When the point defect v$_{O}^{0}$ (next to 2 Ge and 1 Ti) in TiGeO$_{4}$ (Cmmm) (supercell size: 24 atoms) is calculated with DFT-PBEsol, the mean outward shift of the defect site's first shell of neighbours is 0.015 Å and the largest shift of a host atom is 0.134 Å. When the (110) surface of zinc blende GaP (film thickness 17.3 Å) is calculated with HSE06@PBE, the computed band gap is 1.7 eV. In the lab, bulk GaP (F-43m) shows a band gap of 2.26 eV (300 K).